| crystal | symmetry | theory | remark | calculated band-gap energy [eV] | experiment |
|---|---|---|---|---|---|
| Ti-Pd-Au compound Ti2Pd2Au | Cmcm, no. 63 | DFT-PBEsol | - | 0.00 | - |
| zinc tin oxide (Zn2SnO4) | R-3, no. 148 | DFT (r2SCAN) | - | 1.69 | - |
| Ga3N3OZn | Pmn2_1, no. 31 | hybrid DFT (HSE06) | - | 2.78 | - |
| Ge6N11Y3 | P4bm, no. 100 | DD-r2SCANH with spin-orbit coupling | - | 4.57 | - |
| indium aluminum antimonide (InAlSb2) | P-4m2, no. 115 | HSEsol | - | 1.31 | - |
| Ho2O2S | P-3m1, no. 164 | hybrid DFT (HSE06) | 4f levels left out | 4.10 | - |
| MnZrO3 | R3c | hybrid DFT (HSE06) | - | 4.54 | - |
| GaAl2N3 | Cmc21 | DFT (r2SCAN) | - | 4.00 | GaAl2N3 (alloy, P63mc): band gap = 4.87 eV (film, optical transmittance and reflectance) |
| gray Se | - | r2SCAN+rVV10 | - | 1.07 | band gap = 1.8 eV (hexagonal selenium, quoted experimental value) |
| aluminum selenide (AlSe) | R3m, no. 160 | hybrid DFT (HSE06) | - | 1.86 | - |
| BaB2S4 | Cc | hybrid DFT (HSE06) | - | 3.68 | - |
| potassium cerium silver sulfide (K2CeAg2S4) | C2/m, no. 12 | hybrid DFT (HSE06) | - | 1.40 | - |